Computed values

Crystal  Symmetry  Case  Functional  Remark  Result  experimental value
CoTiO2Br2  -  ultrathin sheet, uniaxial strain ε_yy = -2%, y in-plane and ⊥ shortest lattice vector  LDA  -  largest local magnetic moment (spin contribution) 2.384 μB  -
SnS2  -  sheet  HSEsol  -  calculated energy band gap 2.36 eV  -
HfGeZr2O8  I-42m  -  PBEsol  -  ρ 7.198 g/cm³; average nearest-neighbor distance 1.947 Å; a-axis lattice constant 4.989 Å; unit-cell edge length c 10.41 Å; average nearest-neighbor distance at the 4-coordinate Ge site 1.796 Å  -
BaSnRu2O6  P4/mmm  -  PBE  doubtful  electronic density of states near the Fermi level (within about 0.2 eV) 0.543 states/eV per atom  -
TaMnCoAl  F-43m  uniaxial strain ε = +1.5% along [110]  MACE-MPA-0 (machine-learned potential)  -  energy relative to the unstrained structure 2.464 meV atom⁻¹; uniaxial tensile stress (negative in compression) 4.021 GPa  -
VSeTe  -  ultrathin sheet, ε_biax = -0.5% in plane  PBE  -  average nearest-neighbor distance 2.570 Å; distance between the outermost atomic planes 3.545 Å; shortest V–neighbor distance in the first coordination shell 2.500 Å; longest V bond length in the first coordination shell 2.713 Å  -
Sb2GaP2As  Cm  -  PBE  -  mean atomic volume 29.3 Å3/atom  -
BiSbS3  C2  -  GLLB-SC  -  calculated energy band gap 1.69 eV  -
Ti4Co5Pt  P4/mmm  (001)-plane biaxial strain: +3%  SevenNet-l3i5 (machine-learned potential)  -  energy relative to the unstrained structure 13.34 meV atom⁻¹; average in-plane stress (tensile positive) 5.629 GPa  -
lead zirconate titanate 50/50 (Pb2ZrTiO6)  P4/mmm  Pmmm prior to relaxation  WC  doubtful: it includes the strain energy of another functional's geometry  E_f -2.41 eV atom⁻¹  -
Al2Ta  P6/mmm  -  PBEsol  -  electronic density of states near the Fermi level (within about 0.2 eV) 0.647 states/eV per atom; mean magnitude of the group velocity on the Fermi surface 4.132 10⁵ m/s  -
RbAg4In6  P-6m2  -  PBEsol  -  mean atomic volume 23.5 Å3/atom  -
SnPtS4  P-3m1  -  PET-OMAD-S+D3(BJ) (machine-learned potential)  doubtful: it relaxed to a cell whose proportions differ from the given one's by over 8%  shear modulus (VRH average) 32.34 GPa; E_Hill 82.40 GPa; single-crystal elastic constant C11 172.5 GPa; single-crystal elastic constant C12 62.61 GPa; single-crystal elastic constant C13 43.33 GPa; single-crystal elastic constant C33 45.11 GPa  -
ordered Zr0.5Ti0.5O2  Cmmm  (001)-plane biaxial strain: +1%  PBE  -  directional harmonic mean hole mass ⟨1/m_h*⟩⁻¹ 2.354 m_0; energy relative to the unstrained structure 2.159 meV atom⁻¹; average in-plane stress (tensile positive) 3.180 GPa  -
copper indium selenide (CuInSe2)  R3m  -2.25% (10-10) biaxial strain, out-of-plane dimension fixed  MACE-MPA-0 (machine-learned potential)  -  energy relative to the unstrained structure 9.282 meV atom⁻¹; average in-plane stress (tensile positive) -2.766 GPa  -
InGaSb2  P3m1  at 2 GPa  PBEsol0  -  calculated energy band gap 0.00 eV  Ga0.5In0.5Sb (alloy, F-43m) at ambient pressure: band gap = 0.34 eV
HfNbN2  P4/mmm  -  LDA  -  electronic density of states near the Fermi level (within about 0.2 eV) 0.456 states/eV per atom; mean magnitude of the group velocity on the Fermi surface 7.963 10⁵ m/s  -
CoPt2Fe  R-3m  -  EAM (force field)  -  incompressibility 217 GPa  -
ordered Hf0.5Ti0.5Cl3  P312  3 GPa  PBE+D3(BJ)  -  mean atomic volume 21.3 Å3/atom  -
ordered In0.25Ga0.75N  Amm2  -  PBE  without LO-TO splitting  ω_max(Γ) 647 cm^-1  -
CuCsClI  P4/mmm  -  PET-OMAD-S (machine-learned potential)  -  E_f -0.47 eV atom⁻¹  -
BaMnSb2  I4/mmm  (001)-plane biaxial strain: +3%  PBEsol  -  net magnetization 0.00 μ_B/atom  -
SrCaGaSbO6  I-4  -  mBJ  -  calculated energy band gap 3.55 eV  -
ordered Ge0.5Si0.5C  P3m1  -  r2SCAN  doubtful: it includes the strain energy of another functional's geometry  E_f 0.00 eV atom⁻¹  -
Sr3HfCr2O9  C2/m  -  PBE+U  -  net magnetization 0.13 μ_B/atom  -
W3MoSi8  P2/m  +1.6% uniaxial strain along [001]  PBEsol  -  electronic density of states near the Fermi level (within about 0.4 eV) 0.129 states/eV per atom; energy relative to the unstrained structure 4.830 meV atom⁻¹; uniaxial tensile stress (negative in compression) 7.131 GPa  -
InAl2As3  I-4m2  -  PBEsol  -  shear modulus (VRH average) 34.34 GPa; E_Hill 87.88 GPa; single-crystal elastic constant C11 120.2 GPa; single-crystal elastic constant C12 29.17 GPa; single-crystal elastic constant C13 51.10 GPa  -
wurtzite indium monoantimonide  -  uniaxial strain ∥ [1-100]: +1.5%, transverse dimensions constant  PBEsol  without LO-TO splitting  ω_max(Γ) 171 cm^-1  unstrained InSb (zincblende, F-43m): highest zone-centre phonon = 179.6 cm⁻¹ (300 K, polarized micro-Raman)
ordered Si0.75Ge0.25O2  C2  -  PBEsol  without LO-TO splitting  ω_max(Γ) 1163 cm^-1  -
fluorite-type SrCl2  Fm-3m  +0.75% shear strain between [110] and [001]  PBE  -  low-frequency dielectric constant 8.4  unstrained SrCl2 (Fm-3m): static permittivity = 9.19 (298 K)
SnPbSeTe  Pmn21  1.5 GPa  rev-vdW-DF2  -  longest Sn bond length in the first coordination shell 2.860 Å; relative volume change -4.696 %  -
TaMo3S6Se2  Pm  (001)-plane biaxial strain: +2%  PBE+D3(BJ)  -  longest S bond length in the first coordination shell 2.446 Å; ε_zz (z normal to the (001) plane) -0.603 %  -